{"formula": "zinc-blende CdS", "sg": "F-43m", "case": "+2% uniaxial strain along [001]", "xc": "GGA-PBEsol", "remark": "doubtful", "static dielectric constant": 10.0, "measured": "unstrained CdS (wurtzite, zincblende): static permittivity 8.9 (300 K)"}
{"formula": "monoclinic HfO2", "xc": "GGA-PBEsol", "mean atomic volume [Å³ per atom]": 11.3, "measured": "volume 11.53 Å³/atom (diffraction)"}